Relaxed structures from a DFT study of interstitial Pd in WO3 (P21/c)

They can include metastable forms and reference structures, such as a clean host or a free molecule. Learned potentials proposed many of the starting structures, and made any amorphous part.

A periodic cell (O48PdW16, charge +2), relaxed in r2SCAN with forces of up to 0.16 eV/Å left:
65
Lattice="0 -10.3897 0 10.5708 0 0.0118 5.0934 -5.1948 7.7434" pbc="T T T"
O 3.713 -6.842 0.012
O 9.217 -6.792 0.022
O 3.959 -1.622 0.056
O 9.175 -1.631 0.087
Pd 1.723 -6.874 0.572
O 5.022 -5.023 1.596
W 6.497 -4.02 1.647
O 2.401 -10.64 1.703
O 5.016 -10.187 1.651
O 10.305 -10.167 1.666
W 6.505 -9.167 1.659
O 7.712 -5.415 1.716
O 10.292 -4.938 1.679
W 1.171 -3.867 1.666
O 7.688 -10.601 1.751
W 1.256 -9.28 1.782
O 2.409 -5.391 1.76
O 10.858 -7.461 1.954
O 5.533 -7.526 2.109
O 10.778 -2.312 2.111
W 3.972 -11.832 2.181
W 9.112 -11.794 2.198
O 8.132 -8.039 2.185
W 9.156 -6.572 2.176
O 2.828 -2.84 2.188
O 5.528 -2.401 2.155
W 3.946 -6.627 2.298
O 8.095 -2.858 2.264
O 2.925 -8.099 2.476
O 6.42 -9.374 3.795
O 11.671 -9.411 3.808
O 6.414 -4.304 3.796
O 11.723 -4.186 3.811
O 3.92 -11.393 3.879
O 9.214 -11.378 3.912
O 9.233 -6.254 3.893
O 4.008 -6.108 3.962
O 7.581 -12.838 5.428
O 12.87 -12.81 5.524
W 6.416 -8.98 5.508
O 7.58 -7.61 5.526
O 12.867 -7.597 5.493
W 6.465 -3.851 5.495
W 11.721 -3.81 5.527
O 4.911 -13.225 5.588
O 10.174 -13.213 5.627
W 11.769 -8.993 5.558
O 4.872 -8.001 5.604
O 10.19 -8.048 5.642
O 7.921 -10.23 5.942
W 9.113 -11.591 5.999
W 14.421 -11.641 6.047
O 13.203 -10.237 5.962
O 7.936 -5.057 5.989
O 13.215 -5.035 6.024
O 5.334 -10.595 6.053
O 10.597 -10.619 6.126
W 9.141 -6.442 6.081
W 14.421 -6.387 6.129
O 10.622 -5.411 6.057
O 5.342 -5.39 6.171
O 6.486 -13.956 7.708
O 11.728 -13.999 7.695
O 6.434 -8.793 7.682
O 11.761 -8.798 7.689

A periodic cell (O48PdW16, charge +4), relaxed in r2SCAN with forces of up to 0.23 eV/Å left:
65
Lattice="0 -10.3897 0 10.5708 0 0.0118 5.0934 -5.1948 7.7434" pbc="T T T"
O 4.079 -1.716 0.032
O 1.415 -8.615 0.104
O 9.283 -6.815 0.08
O 9.248 -1.638 0.113
Pd 3.281 -9.097 0.453
O 2.413 -10.539 1.467
O 4.908 -10.024 1.469
W 6.636 -9.153 1.633
O 2.44 -5.44 1.632
O 4.967 -4.93 1.637
O 7.637 -10.628 1.711
O 10.196 -10.134 1.708
O 7.601 -5.35 1.653
O 10.294 -5.003 1.707
W 1.279 -4.041 1.652
W 6.43 -3.833 1.665
W 11.534 -9.03 1.972
O 2.902 -8.108 2.139
O 5.506 -7.506 2.131
W 3.867 -11.728 2.184
O 8.078 -7.965 2.192
W 4.021 -6.514 2.216
W 9.006 -6.38 2.216
O 2.76 -2.741 2.179
O 10.734 -2.408 2.196
O 5.477 -2.293 2.195
W 9.204 -1.483 2.21
O 10.691 -7.515 2.307
O 8.041 -2.853 2.254
O 11.83 -9.492 3.816
O 6.474 -9.385 3.804
O 6.472 -4.324 3.826
O 11.853 -4.274 3.787
O 9.179 -11.376 3.92
O 3.855 -11.293 3.866
O 3.891 -6.188 3.911
O 9.02 -6.046 3.931
O 7.62 -12.845 5.433
O 10.266 -13.21 5.476
O 12.962 -12.836 5.513
W 6.449 -8.986 5.515
O 10.254 -8.024 5.522
W 6.505 -3.855 5.512
W 11.774 -3.819 5.482
O 4.978 -13.232 5.608
W 11.86 -9.056 5.609
O 4.923 -7.999 5.579
O 7.609 -7.573 5.57
O 12.918 -7.644 5.555
W 9.133 -11.606 5.972
O 5.324 -10.583 6.034
O 10.659 -5.411 6.037
W 14.472 -11.686 6.111
O 10.597 -10.587 6.127
O 7.928 -10.264 6.063
O 13.206 -10.262 6.08
W 9.238 -6.535 6.072
O 13.274 -5.061 6.057
W 14.472 -6.395 6.152
O 5.412 -5.412 6.153
O 8.064 -4.892 6.375
O 11.789 -13.95 7.681
O 9.034 -12.361 7.671
O 6.406 -8.799 7.703
O 11.669 -8.703 7.694

A periodic cell (O48PdW16), relaxed in r2SCAN with forces of up to 0.16 eV/Å left:
65
Lattice="0 -10.3897 0 10.5708 0 0.0118 5.0934 -5.1948 7.7434" pbc="T T T"
O 9.232 -6.845 0.046
O 3.959 -6.728 0.026
O 3.914 -1.693 0.047
O 9.213 -1.604 0.083
Pd 3.553 -9.08 0.271
O 4.994 -10.195 1.606
O 10.291 -10.211 1.722
W 1.21 -9.127 1.697
W 6.55 -9.121 1.698
O 7.686 -5.397 1.706
O 5.019 -4.972 1.737
O 10.307 -5.023 1.693
W 1.24 -3.945 1.684
W 6.553 -3.912 1.679
O 2.314 -10.678 1.831
O 7.665 -10.605 1.777
O 2.394 -5.398 1.755
O 2.815 -7.995 2.112
W 3.874 -11.769 2.222
W 9.188 -11.737 2.208
O 8.048 -7.994 2.221
O 5.434 -7.585 2.155
O 10.716 -7.605 2.198
W 3.934 -6.477 2.23
W 9.176 -6.521 2.221
O 2.782 -2.849 2.247
O 8.066 -2.827 2.212
O 5.447 -2.386 2.161
O 10.719 -2.409 2.168
O 6.41 -9.412 3.838
O 11.79 -9.372 3.834
O 6.499 -4.247 3.845
O 3.919 -11.353 3.926
O 9.177 -11.377 3.938
O 9.155 -6.148 3.937
O 11.724 -4.234 3.859
O 3.897 -6.183 3.961
O 4.876 -13.225 5.543
O 12.855 -12.786 5.533
W 6.419 -8.989 5.546
O 7.546 -7.574 5.527
W 6.442 -3.82 5.543
O 10.17 -13.227 5.644
O 7.556 -12.78 5.567
W 11.776 -9.018 5.555
O 4.86 -8.034 5.629
O 10.18 -8.026 5.589
O 12.857 -7.575 5.579
W 11.726 -3.804 5.562
W 9.118 -11.561 6.037
O 10.645 -10.587 6.037
O 7.943 -10.171 6.013
O 13.237 -10.214 6.04
W 14.429 -11.635 6.087
O 5.348 -10.61 6.096
W 9.153 -6.476 6.086
W 14.405 -6.402 6.113
O 5.358 -5.42 6.078
O 10.632 -5.426 6.106
O 7.969 -4.996 6.101
O 13.242 -5.003 6.057
O 11.757 -13.974 7.717
O 6.284 -13.948 7.689
O 6.428 -8.779 7.711
O 11.692 -8.771 7.7

A periodic cell (O48PdW16, charge -2), relaxed in r2SCAN with forces of up to 0.16 eV/Å left:
65
Lattice="0 -10.3897 0 10.5708 0 0.0118 5.0934 -5.1948 7.7434" pbc="T T T"
O 3.981 -6.854 0.034
O 9.192 -6.837 0.066
Pd 1.147 -6.59 0.096
O 3.982 -1.657 0.058
O 9.265 -1.66 0.055
O 2.422 -5.369 1.643
O 2.441 -10.551 1.69
O 7.713 -10.557 1.655
O 5.048 -10.199 1.692
O 10.338 -10.209 1.706
W 1.284 -9.091 1.71
W 6.564 -9.101 1.673
O 7.694 -5.361 1.669
O 5.039 -4.997 1.678
W 1.268 -3.876 1.68
W 6.565 -3.889 1.661
O 10.314 -5 1.757
W 3.924 -11.688 2.203
W 9.206 -11.681 2.195
O 2.765 -7.953 2.211
O 8.003 -7.959 2.223
O 5.416 -7.598 2.202
W 3.948 -6.487 2.206
W 9.173 -6.488 2.241
O 2.761 -2.769 2.194
O 8.04 -2.77 2.188
O 5.423 -2.408 2.187
O 10.695 -2.411 2.207
O 10.629 -7.638 2.278
O 6.498 -9.462 3.821
O 11.796 -9.458 3.825
O 6.51 -4.282 3.8
O 11.815 -4.263 3.83
O 3.89 -11.333 3.929
O 9.144 -11.317 3.913
O 3.865 -6.098 3.914
O 9.108 -6.102 3.951
O 10.265 -13.156 5.544
O 7.642 -12.841 5.526
W 6.458 -9.069 5.533
O 4.957 -7.97 5.539
O 7.623 -7.613 5.541
O 12.906 -7.61 5.544
W 6.47 -3.933 5.518
W 11.74 -3.908 5.549
O 4.977 -13.179 5.555
O 12.92 -12.825 5.556
W 11.753 -9.096 5.55
O 10.252 -7.967 5.554
O 10.604 -10.564 6.048
O 13.237 -10.219 6.046
O 5.32 -5.387 6.033
W 9.104 -11.688 6.052
W 14.375 -11.714 6.065
O 5.334 -10.546 6.093
O 7.951 -10.208 6.06
W 9.11 -6.501 6.079
W 14.377 -6.492 6.078
O 10.608 -5.372 6.057
O 7.939 -5.039 6.081
O 13.229 -5.024 6.096
O 6.409 -13.991 7.686
O 11.683 -13.918 7.702
O 6.397 -8.696 7.704
O 11.694 -8.726 7.684

A periodic cell (O48PdW16, charge -1, atomic moments summing to 1 μB), relaxed in r2SCAN with forces of up to 0.20 eV/Å left:
65
Lattice="0 -10.3897 0 10.5708 0 0.0118 5.0934 -5.1948 7.7434" pbc="T T T"
O 3.978 -6.854 0.033
O 9.205 -6.84 0.068
Pd 1.113 -6.591 0.118
O 3.986 -1.655 0.056
O 9.271 -1.656 0.053
O 2.411 -5.376 1.624
O 7.713 -10.557 1.658
O 2.437 -10.548 1.676
O 5.039 -10.192 1.693
O 10.336 -10.202 1.701
W 1.289 -9.093 1.708
W 6.565 -9.115 1.67
O 7.689 -5.358 1.665
O 5.032 -4.986 1.679
W 1.268 -3.884 1.673
W 6.566 -3.894 1.659
O 10.306 -4.99 1.755
W 3.928 -11.697 2.207
W 9.22 -11.688 2.2
O 2.764 -7.951 2.215
O 7.992 -7.952 2.22
O 5.416 -7.596 2.207
W 3.957 -6.493 2.209
W 9.176 -6.499 2.247
O 2.763 -2.767 2.195
O 8.041 -2.762 2.187
O 5.428 -2.397 2.195
O 10.705 -2.405 2.219
O 10.626 -7.639 2.298
O 6.496 -9.469 3.825
O 11.802 -9.463 3.829
O 6.516 -4.283 3.801
O 11.82 -4.272 3.828
O 3.888 -11.327 3.927
O 9.147 -11.311 3.913
O 3.864 -6.094 3.912
O 9.104 -6.095 3.949
O 4.968 -13.187 5.535
O 10.262 -13.166 5.53
O 7.642 -12.84 5.527
W 6.454 -9.059 5.53
W 11.748 -9.087 5.545
O 4.948 -7.98 5.531
O 10.245 -7.975 5.547
O 7.623 -7.618 5.54
O 12.908 -7.617 5.547
W 6.467 -3.924 5.512
W 11.735 -3.9 5.54
O 12.918 -12.829 5.558
O 5.331 -5.393 6.035
W 9.107 -11.679 6.053
W 14.373 -11.708 6.064
O 5.351 -10.568 6.105
O 10.616 -10.575 6.052
O 7.955 -10.215 6.066
O 13.246 -10.222 6.052
W 9.111 -6.493 6.081
W 14.379 -6.482 6.081
O 10.616 -5.381 6.054
O 7.943 -5.038 6.088
O 13.233 -5.026 6.096
O 6.4 -13.959 7.688
O 11.678 -13.928 7.702
O 6.394 -8.693 7.701
O 11.693 -8.727 7.686

A periodic cell (O48PdW16, charge +1, atomic moments summing to 1 μB), relaxed in r2SCAN with forces of up to 0.18 eV/Å left:
65
Lattice="0 -10.3897 0 10.5708 0 0.0118 5.0934 -5.1948 7.7434" pbc="T T T"
O 3.867 -6.852 0.022
O 9.237 -6.816 0.039
O 3.954 -1.629 0.058
O 9.202 -1.64 0.069
Pd 1.621 -6.778 0.398
O 5.024 -5.009 1.61
W 6.514 -4.013 1.638
O 2.425 -10.598 1.709
O 7.7 -10.575 1.727
O 5.024 -10.18 1.66
O 10.309 -10.179 1.674
W 1.254 -9.235 1.708
W 6.506 -9.142 1.664
O 7.705 -5.4 1.702
O 10.295 -4.963 1.699
W 1.186 -3.882 1.674
O 2.433 -5.335 1.754
O 5.5 -7.539 2.136
O 10.773 -7.544 2.119
O 10.762 -2.336 2.141
W 3.962 -11.805 2.199
W 9.127 -11.768 2.202
O 8.087 -8.01 2.209
W 9.185 -6.579 2.213
O 2.803 -2.796 2.207
O 8.081 -2.825 2.241
O 5.509 -2.39 2.153
W 3.916 -6.596 2.251
O 2.862 -8.056 2.379
O 6.446 -9.411 3.811
O 11.712 -9.442 3.815
O 6.436 -4.285 3.791
O 11.743 -4.213 3.823
O 3.931 -11.38 3.905
O 9.19 -11.365 3.917
O 9.196 -6.201 3.925
O 3.954 -6.126 3.933
O 7.592 -12.844 5.468
O 12.876 -12.815 5.53
W 6.438 -9.004 5.521
W 11.765 -9.019 5.537
O 7.586 -7.621 5.529
O 12.874 -7.612 5.491
W 6.469 -3.866 5.497
W 11.736 -3.824 5.535
O 4.912 -13.233 5.586
O 10.185 -13.226 5.592
O 4.882 -8.031 5.587
O 10.191 -8.041 5.615
W 9.137 -11.618 6.032
O 7.934 -10.239 6
O 13.224 -10.241 5.992
O 7.936 -5.063 5.998
O 13.218 -5.046 6.037
W 14.424 -11.648 6.062
O 5.35 -10.612 6.078
O 10.622 -10.617 6.093
W 9.148 -6.451 6.084
W 14.415 -6.424 6.105
O 5.339 -5.425 6.097
O 10.627 -5.413 6.078
O 6.426 -14.035 7.665
O 11.716 -13.972 7.696
O 6.42 -8.767 7.691
O 11.747 -8.785 7.678

A periodic cell (O48PdW16, charge +3, atomic moments summing to 0.9 μB), relaxed in r2SCAN with forces of up to 0.25 eV/Å left:
65
Lattice="0 -10.3897 0 10.5708 0 0.0118 5.0934 -5.1948 7.7434" pbc="T T T"
O 4.095 -6.823 0.03
O 1.326 -3.428 0.011
O 3.981 -1.717 0.097
O 9.315 -1.567 0.065
Pd 0.711 -6.406 0.378
O 2.316 -5.487 1.467
O 2.394 -10.663 1.64
O 7.72 -5.422 1.632
W 6.536 -3.988 1.647
O 7.655 -10.542 1.716
O 4.971 -10.175 1.665
O 10.299 -10.149 1.736
W 1.293 -9.257 1.69
W 6.439 -9.086 1.682
O 5.018 -4.955 1.71
O 10.294 -4.926 1.685
W 1.216 -3.742 1.723
O 2.826 -8.033 2.134
O 10.837 -7.419 2.079
O 8.087 -2.801 2.139
W 4.003 -11.787 2.197
W 9.065 -11.676 2.193
O 8.081 -8.007 2.248
O 5.463 -7.55 2.205
W 3.846 -6.546 2.164
O 5.516 -2.362 2.206
O 10.741 -2.34 2.224
W 9.1 -6.544 2.272
O 2.851 -2.843 2.256
O 11.824 -9.343 3.779
O 11.826 -4.298 3.827
O 6.614 -4.239 3.799
O 3.927 -11.322 3.923
O 9.106 -11.345 3.907
O 6.434 -9.497 3.875
O 3.786 -6.137 3.862
O 9.11 -6.153 3.958
O 5 -13.167 5.448
O 10.277 -13.211 5.5
W 11.735 -8.963 5.513
O 10.214 -8.007 5.539
W 11.631 -3.999 5.546
W 6.487 -3.801 5.496
O 7.684 -12.831 5.589
O 12.901 -12.815 5.605
W 6.4 -9.075 5.571
O 4.924 -8.028 5.571
O 7.606 -7.654 5.56
O 12.899 -7.585 5.591
W 14.256 -11.697 5.916
O 10.721 -10.607 5.977
O 13.313 -10.192 6.049
O 10.616 -5.465 6.044
O 5.377 -5.389 5.99
W 9.179 -11.58 6.073
O 8.018 -10.202 6.116
W 9.009 -6.502 6.135
W 14.434 -6.387 6.095
O 13.263 -4.99 6.097
O 7.956 -5.06 6.161
O 5.492 -10.673 6.276
O 11.645 -13.952 7.717
O 6.387 -13.898 7.713
O 14.478 -12.115 7.724
O 11.678 -8.8 7.684

A periodic cell (O48PdW16, charge +3, atomic moments summing to 0.9 μB), relaxed in r2SCAN with forces of up to 0.23 eV/Å left:
65
Lattice="0 -10.3897 0 10.5708 0 0.0118 5.0934 -5.1948 7.7434" pbc="T T T"
O 1.182 -8.7 0.028
O 9.158 -1.683 0.038
O 3.927 -6.87 0.069
O 9.285 -6.826 0.085
O 3.895 -1.608 0.119
O 10.353 -5.006 1.627
O 7.701 -10.589 1.746
O 2.387 -10.505 1.735
O 5.007 -10.175 1.721
W 6.526 -9.214 1.68
W 1.153 -9.085 1.735
O 2.481 -5.343 1.739
O 5.051 -4.977 1.678
W 1.278 -3.989 1.656
W 6.388 -3.78 1.722
O 10.275 -10.168 1.754
O 7.682 -5.358 1.794
W 9.037 -6.469 2.065
O 2.803 -7.985 2.247
O 8.105 -7.99 2.175
O 5.52 -7.572 2.162
W 3.966 -6.61 2.231
O 8.043 -2.811 2.235
O 10.743 -2.397 2.165
O 5.399 -2.312 2.219
W 9.214 -11.808 2.253
W 3.769 -11.654 2.286
O 2.743 -2.73 2.303
O 10.856 -7.492 2.437
O 11.772 -9.528 3.928
O 6.525 -9.4 3.852
O 3.948 -6.176 3.934
O 9.257 -6.066 3.889
O 11.777 -4.289 3.885
O 6.425 -4.227 3.887
O 9.176 -11.449 3.971
O 3.838 -11.253 3.994
Pd 11.15 -6.556 4.299
O 12.763 -7.48 5.414
O 7.584 -7.526 5.54
O 4.834 -13.18 5.56
O 7.505 -12.819 5.641
O 12.843 -12.684 5.561
W 11.612 -9.24 5.647
W 6.612 -9.12 5.573
O 4.928 -8.058 5.649
O 10.156 -8.044 5.598
W 6.252 -3.911 5.596
W 11.94 -3.834 5.628
O 10.2 -13.272 5.672
O 8.001 -10.205 6.006
O 10.701 -5.557 5.975
O 13.301 -4.959 6.029
W 9.046 -11.917 6.075
W 14.427 -11.539 6.105
O 10.609 -10.653 6.109
O 5.383 -10.6 6.089
W 14.39 -6.658 6.055
O 5.307 -5.433 6.099
O 13.292 -10.105 6.181
W 8.951 -6.402 6.178
O 7.946 -4.938 6.172
O 11.695 -14.044 7.686
O 6.498 -8.76 7.699
O 11.67 -8.701 7.741

A periodic cell (O48PdW16, charge +2), relaxed in r2SCAN with forces of up to 0.31 eV/Å left:
65
Lattice="0 -10.3897 0 10.5708 0 0.0118 5.0934 -5.1948 7.7434" pbc="T T T"
Pd 5.297 -5.207 0.012
O 6.584 -3.661 0.034
O 9.289 -6.79 0.058
O 9.229 -1.657 0.094
O 4.045 -1.648 0.053
O 2.448 -10.604 1.628
W 1.398 -9.161 1.639
O 7.712 -10.562 1.718
O 5.031 -10.181 1.704
O 10.348 -10.129 1.693
W 6.434 -9.045 1.685
O 10.32 -4.989 1.728
W 1.167 -3.872 1.68
O 2.423 -5.383 1.752
O 7.743 -5.412 1.774
O 5.037 -4.931 1.946
W 6.77 -3.916 1.877
W 9.213 -11.544 2.135
O 10.756 -2.334 2.144
W 3.989 -11.832 2.213
O 2.843 -8.022 2.198
O 8.111 -8.024 2.168
O 10.835 -7.58 2.173
O 5.447 -7.528 2.153
W 9.286 -6.652 2.228
O 2.821 -2.818 2.163
O 8.156 -2.804 2.187
O 5.536 -2.372 2.238
W 3.822 -6.469 2.283
O 6.49 -9.363 3.817
O 11.841 -9.417 3.767
O 11.812 -4.198 3.842
O 3.876 -11.398 3.915
O 9.124 -11.368 3.889
O 9.21 -6.236 3.936
O 6.568 -4.239 3.877
O 3.829 -6.168 3.993
O 10.184 -13.23 5.55
W 6.437 -8.968 5.529
W 11.746 -9.047 5.464
W 11.736 -3.793 5.548
O 4.93 -13.254 5.587
O 7.554 -12.815 5.574
O 12.893 -12.796 5.59
O 10.225 -8.053 5.566
O 4.882 -8.021 5.587
O 7.595 -7.588 5.585
O 12.86 -7.592 5.572
W 6.359 -3.972 5.615
O 10.673 -10.675 5.822
W 8.946 -11.713 5.893
O 5.376 -10.613 6.025
O 7.964 -10.207 5.979
W 14.429 -11.594 6.089
O 13.253 -10.194 6.054
W 14.318 -6.467 6.123
W 9.171 -6.422 6.09
O 5.36 -5.477 6.074
O 10.681 -5.423 6.053
O 7.993 -5.019 6.074
O 13.262 -5.013 6.13
O 6.462 -13.955 7.667
O 11.653 -13.939 7.707
O 9.086 -11.942 7.738
O 6.398 -8.797 7.697

A periodic cell (O48PdW16, charge +1, atomic moments summing to 1 μB), relaxed in r2SCAN with forces of up to 0.14 eV/Å left:
65
Lattice="0 -10.3897 0 10.5708 0 0.0118 5.0934 -5.1948 7.7434" pbc="T T T"
O 4 -6.846 0.014
O 9.243 -6.832 0.016
O 9.283 -1.693 0.042
O 2.383 -5.394 1.504
O 7.722 -10.588 1.612
O 2.432 -10.531 1.647
O 5.041 -10.156 1.611
O 10.304 -10.198 1.625
W 6.599 -9.184 1.61
W 1.212 -9.148 1.611
O 5.037 -4.971 1.639
O 10.287 -4.968 1.612
W 1.23 -3.993 1.557
W 6.556 -3.928 1.61
O 7.709 -5.37 1.665
W 3.945 -11.677 2.146
O 5.475 -7.575 2.124
O 10.743 -7.563 2.118
W 3.953 -6.619 2.112
O 2.773 -2.735 2.147
O 5.469 -2.359 2.091
W 9.248 -11.794 2.189
O 2.776 -7.969 2.158
O 8.067 -7.988 2.186
W 9.188 -6.554 2.169
O 8.079 -2.796 2.185
O 10.765 -2.395 2.199
Pd 3.619 -4.172 3.467
O 6.497 -9.457 3.764
O 11.764 -9.422 3.772
O 11.849 -4.28 3.8
O 6.466 -4.226 3.791
O 3.918 -11.319 3.863
O 9.17 -11.343 3.888
O 3.94 -6.209 3.899
O 9.194 -6.148 3.873
O 4.915 -13.207 5.514
O 10.217 -13.212 5.507
O 7.617 -12.81 5.496
O 12.906 -12.821 5.491
W 6.46 -9.009 5.465
W 11.765 -9.015 5.481
O 4.919 -8.027 5.501
O 10.212 -8.013 5.537
O 7.615 -7.627 5.461
O 12.903 -7.626 5.492
W 6.489 -3.823 5.507
W 11.743 -3.815 5.525
W 9.139 -11.599 6.04
O 5.359 -10.59 6.05
O 10.635 -10.594 6.03
O 7.946 -10.232 6.04
O 13.228 -10.244 5.994
W 9.149 -6.44 6.04
O 7.933 -5.05 5.99
W 14.443 -11.616 6.057
W 14.438 -6.446 6.084
O 5.338 -5.397 6.058
O 10.623 -5.391 6.052
O 13.223 -5.075 6.061
O 6.413 -13.94 7.649
O 11.727 -8.757 7.647
O 6.384 -8.696 7.624
O 11.731 -13.932 7.652
O 9.043 -6.823 7.745

A periodic cell (O48PdW16), relaxed in r2SCAN with forces of up to 0.28 eV/Å left:
65
Lattice="0 -10.3897 0 10.5708 0 0.0118 5.0934 -5.1948 7.7434" pbc="T T T"
O 9.181 -1.616 0.031
O 9.202 -6.901 0.074
O 3.922 -6.838 0.097
O 3.948 -1.668 0.074
Pd 9.367 -3.665 0.462
O 10.298 -5.086 1.646
O 2.397 -10.606 1.727
O 7.672 -10.592 1.746
O 5.004 -10.22 1.713
O 10.307 -10.207 1.746
W 1.28 -9.124 1.699
W 6.516 -9.139 1.699
O 5.018 -5.029 1.725
W 1.28 -3.901 1.729
W 6.517 -3.941 1.723
O 2.385 -5.399 1.765
O 7.662 -5.427 1.771
W 3.909 -11.718 2.243
O 2.757 -8.018 2.232
O 5.405 -7.624 2.205
O 10.705 -7.634 2.206
W 3.897 -6.535 2.218
O 2.749 -2.801 2.225
O 8.071 -2.807 2.176
O 5.414 -2.429 2.222
W 9.212 -11.656 2.283
O 8.024 -8.034 2.261
W 9.169 -6.597 2.255
O 10.722 -2.376 2.315
O 6.454 -9.47 3.863
O 11.774 -9.476 3.875
O 3.865 -6.157 3.945
O 11.711 -4.266 3.865
O 6.496 -4.245 3.862
O 3.872 -11.359 3.96
O 9.118 -11.324 3.998
O 9.18 -6.186 3.958
O 7.582 -7.623 5.549
O 4.899 -13.241 5.611
O 10.136 -13.226 5.595
O 7.566 -12.802 5.585
O 12.833 -12.802 5.555
W 11.776 -9.082 5.579
W 6.427 -9.016 5.554
O 10.189 -8.055 5.622
O 4.894 -8.034 5.594
O 12.857 -7.62 5.564
W 6.51 -3.879 5.575
W 11.672 -3.804 5.561
W 14.365 -6.378 6.03
W 14.442 -11.717 6.109
W 9.09 -11.605 6.135
O 5.322 -10.617 6.132
O 10.616 -10.63 6.117
O 7.929 -10.221 6.11
O 13.233 -10.235 6.112
W 9.16 -6.503 6.106
O 5.325 -5.415 6.077
O 10.616 -5.421 6.118
O 7.938 -5.058 6.059
O 13.203 -5 6.066
O 6.408 -13.986 7.719
O 11.673 -13.969 7.721
O 6.452 -8.767 7.726
O 11.666 -8.786 7.736

A periodic cell (O48PdW16), relaxed in r2SCAN with forces of up to 0.15 eV/Å left:
65
Lattice="0 -10.3897 0 10.5708 0 0.0118 5.0934 -5.1948 7.7434" pbc="T T T"
O 3.972 -6.828 0.037
O 3.949 -1.855 0.018
Pd 3.906 -9.59 0.058
O 9.265 -6.837 0.053
O 9.251 -1.601 0.065
O 2.369 -10.596 1.673
O 5.055 -10.179 1.709
W 1.21 -9.14 1.678
W 6.644 -9.086 1.705
O 2.414 -5.383 1.704
O 7.685 -5.406 1.673
O 5.017 -4.999 1.711
O 10.313 -4.981 1.699
W 6.548 -3.965 1.66
W 1.285 -3.923 1.671
O 7.696 -10.605 1.756
O 10.283 -10.198 1.761
O 2.773 -8.005 2.126
O 5.443 -7.593 2.142
W 3.938 -11.755 2.211
W 9.19 -11.763 2.216
O 8.083 -7.973 2.212
O 10.727 -7.578 2.22
W 3.917 -6.546 2.198
W 9.242 -6.482 2.223
O 2.777 -2.797 2.225
O 8.064 -2.832 2.174
O 5.45 -2.393 2.188
O 10.735 -2.399 2.161
O 6.492 -9.412 3.833
O 11.814 -9.423 3.835
O 6.496 -4.232 3.816
O 11.769 -4.226 3.827
O 9.162 -11.418 3.945
O 3.871 -11.339 3.909
O 3.874 -6.211 3.92
O 9.155 -6.118 3.934
O 4.872 -13.213 5.515
O 12.867 -12.784 5.55
W 6.448 -9.01 5.544
W 11.753 -9.018 5.542
O 10.215 -7.998 5.524
O 7.579 -7.586 5.54
W 6.413 -3.812 5.519
W 11.755 -3.836 5.539
O 10.193 -13.242 5.627
O 7.564 -12.797 5.578
O 4.896 -8.039 5.595
O 12.878 -7.599 5.58
O 10.635 -10.599 6.044
O 7.961 -10.209 6.046
O 5.365 -5.426 6.029
O 7.938 -4.993 6.045
O 13.274 -5.008 6.03
W 9.126 -11.613 6.062
W 14.407 -11.619 6.092
O 5.354 -10.612 6.056
O 13.241 -10.209 6.075
W 9.141 -6.466 6.099
W 14.417 -6.428 6.09
O 10.69 -5.44 6.052
O 6.289 -13.978 7.689
O 11.797 -13.984 7.71
O 6.434 -8.769 7.693
O 11.662 -8.773 7.689

A periodic cell (O48PdW16, charge -2), relaxed in r2SCAN with forces of up to 0.18 eV/Å left:
65
Lattice="0 -10.3897 0 10.5708 0 0.0118 5.0934 -5.1948 7.7434" pbc="T T T"
O 4.016 -6.87 0.05
O 9.274 -6.856 0.059
O 3.989 -1.662 0.064
O 9.277 -1.66 0.078
Pd 1.524 -6.714 0.234
O 7.718 -10.558 1.666
O 2.452 -10.542 1.668
O 5.061 -10.205 1.702
W 1.285 -9.096 1.71
W 6.56 -9.072 1.688
O 7.716 -5.371 1.655
O 2.449 -5.339 1.704
O 5.06 -5.022 1.689
O 10.339 -5.011 1.736
W 6.563 -3.906 1.669
W 1.25 -3.841 1.696
O 10.344 -10.201 1.752
W 3.937 -11.681 2.205
W 9.172 -11.667 2.207
O 8.035 -7.966 2.213
O 5.434 -7.601 2.228
W 3.935 -6.496 2.241
W 9.19 -6.486 2.237
O 8.038 -2.776 2.199
O 2.749 -2.747 2.198
O 5.416 -2.423 2.199
O 10.692 -2.409 2.219
O 2.809 -7.997 2.288
O 10.668 -7.615 2.258
O 6.518 -9.472 3.83
O 11.803 -9.456 3.827
O 6.515 -4.293 3.8
O 11.812 -4.265 3.84
O 3.877 -11.322 3.926
O 9.115 -11.327 3.932
O 3.875 -6.104 3.945
O 9.121 -6.107 3.947
O 4.983 -13.169 5.542
O 7.65 -12.869 5.545
W 6.469 -9.102 5.546
W 6.453 -3.948 5.521
O 10.277 -13.157 5.557
O 12.927 -12.837 5.568
W 11.742 -9.108 5.553
O 4.965 -7.984 5.562
O 10.259 -7.961 5.553
O 7.632 -7.636 5.557
O 12.916 -7.631 5.562
W 11.756 -3.926 5.562
O 10.594 -10.561 6.038
O 5.31 -5.398 6.024
W 9.112 -11.72 6.056
W 14.381 -11.71 6.073
O 5.328 -10.568 6.085
O 7.932 -10.232 6.099
O 13.224 -10.238 6.074
W 9.104 -6.51 6.085
W 14.384 -6.523 6.093
O 10.596 -5.367 6.067
O 7.926 -5.056 6.082
O 13.22 -5.047 6.112
O 6.341 -14.03 7.662
O 11.68 -13.915 7.714
O 6.393 -8.711 7.713
O 11.681 -8.736 7.691
